DFT results

Crystal; Symmetry; Case; Method; Result; experiment
M-YTaO4; C2/c; -; r²SCAN; mean atomic volume 12.3 A^3/atom; YTaO4 (P2/c): volume 12.21 Å³/atom (diffraction)
orthorhombic IrS₂ (iridium disulphide); Pnma, #62; -; the study of doping limits (r2SCAN, against HSE06's band edges); "n-type doping limit below the conduction band minimum -0.52 eV; E_pin(p-type) − E_VBM -0.81 eV"; -
tetragonal Co1 Fe1 Pt2 (221) surface; P4/mmm, #123; -; r²SCAN; work function Φ 4.57 eV; -
monoclinic Cu2 Hg1 Se2 Si1 Te2; C2, #5; -; HSE06; "calculated smallest direct band-gap energy Eg,dir 0.84 eV; ρ_calc 6.28 g cm⁻³; energy relative to competing phases 22 meV per atom"; -
rocksalt lutetium monosulfide; -; -; r²SCAN; calculated bandgap 0.00 eV; -
Lu(SH)S; Cmc21; (010) surface; r2SCAN+rVV10; surface energy per unit area 0.11 J/m^2; -
hexagonal Ge4 Ni6 Sr1; P6̄m2, #187; -; r²SCAN; formation enthalpy -0.34 eV per atom; -
orthorhombic Hf2 Rb1 Se6; Immm, #71; -; r²SCAN; "ρ_calc 6.57 g cm⁻³; energy relative to competing phases 35 meV per atom; cohesive energy 4.48 eV per atom; D(EF) 0.07 per eV per atom"; -
rhombohedral Ba4 O6 Zr1; R3̄c, #167; -; r²SCAN; "shear modulus 39 GPa; elastic modulus (E) 101 GPa"; -
Y4Te3Se4; C2/m; -; r2SCAN+rVV10; formation enthalpy -1.83 eV per atom; -
hexagonal Al17 C18 Cr36; P6̄m2, #187; spin-restricted; r²SCAN; calculated bandgap 0.00 eV; -
Cs10As2S8BrCl3; Cm; (110) surface; r²SCAN; surface energy per unit area 0.18 J/m^2; -
tetragonal Ge1 In4 Te4; I4̄, #82; neutral tellurium monovacancy; r2SCAN+rVV10; M_tot(with vacancy) − M_tot(pristine) 0.00 Bohr magnetons; -
orthorhombic Au1 Ba1; Pnma, #62; -; r²SCAN; "shear modulus 13 GPa; elastic modulus (E) 34 GPa"; -
monoclinic Mo1 Nb5 (010) surface; C2/m, #12; -; r²SCAN; surface energy per unit area 2.36 J/m^2; -
Y3IrO; Cmcm; (130) surface; r2SCAN+rVV10; surface energy per unit area 1.26 J/m^2; -
cubic Cd3 Te4 Zn1; P4̄3m, #215; neutral tellurium monovacancy, Te-rich; r2SCAN+rVV10; defect formation energy 2.64 eV; -
Pm2MgSe4; Fd-3m; -; r2SCAN+rVV10; mean atomic volume 29.4 A^3/atom; -
chalcopyrite AgAlSe2; I-42d; -; HSE06; "calculated smallest direct band-gap energy Eg,dir 2.31 eV; calculated E_gap with SO coupling 2.26 eV"; band gap 2.55 eV (chalcopyrite)
tetragonal Co1 Ni1 Zr4; I422, #97; -; r²SCAN; "shear modulus 24 GPa; elastic modulus (E) 68 GPa"; -
cubic Ga2 Gd3 Ni6 (110) surface; Im3̄m, #229; -; r²SCAN; surface energy per unit area 1.37 J/m^2; -
tetragonal Ge1 In2 Te1; I4̄2d, #122; neutral tellurium monovacancy, Te-rich; r²SCAN; defect formation energy 2.86 eV; -
monoclinic Bi1 O2 Rb1; C2/c, #15; -; HSE06+D3; magnetization M 0.00 μ_B/atom; -
1T-NbTe2; P-3m1; no spin; r2SCAN+rVV10; "ρ_calc 7.10 g cm⁻³; cohesive energy 4.44 eV per atom; D(EF) 0.659 per eV per atom"; NbTe2 (C2/m): density 7.6 g/cm³